Task: estimate the DFT-r2SCAN result for Zr2MoAu (P4/mmm, no. 123).
Answer: formation energy from the elements -0.36 eV per atom

Q: What does DFT-r2SCAN give for Y4Au9Al13 (P-6m2)?
A: The formation energy from the elements is -0.71 eV per atom.

Task: estimate the DFT-r2SCAN result for HfZn (Cmcm, no. 63).
Answer: formation energy from the elements -0.22 eV per atom

Q: What does DFT-r2SCAN give for La2PdPtSi4 (Amm2)?
A: The formation energy from the elements is -1.00 eV per atom.

Q: What does DFT-r2SCAN give for Pt2CuAu8 (C2/m, no. 12)?
A: The formation energy from the elements is 0.01 eV per atom.

Task: estimate the DFT-r2SCAN result for Sc3SnO (Pm-3m, no. 221).
Answer: formation energy from the elements -1.61 eV per atom

Q: What does DFT-r2SCAN give for K3Sc3SnS8 (R-3m, no. 166)?
A: The formation energy from the elements is -1.73 eV per atom.

Q: What does DFT-r2SCAN give for Sc2MnZn3 (P6_3/mmc, no. 194)?
A: The formation energy from the elements is -0.34 eV per atom.

In experiments on Li3BN2 (P42/mnm), the formation enthalpy is -534 kJ/mol (give or take 0.029).
Q: What does DFT-r2SCAN give for Li3BN2 (I41/amd)?
A: The formation energy from the elements is -0.96 eV per atom.

Task: estimate the DFT-r2SCAN result for Pd3AuGa2 (Ibam, no. 72).
Answer: formation energy from the elements -0.47 eV per atom

Task: estimate the DFT-r2SCAN result for VCo6Zn5 (Cmmm, no. 65).
Answer: formation energy from the elements 0.01 eV per atom

Q: What does DFT-r2SCAN give for Ca7Cd3N2 (Cmmm, no. 65)?
A: The formation energy from the elements is -0.64 eV per atom.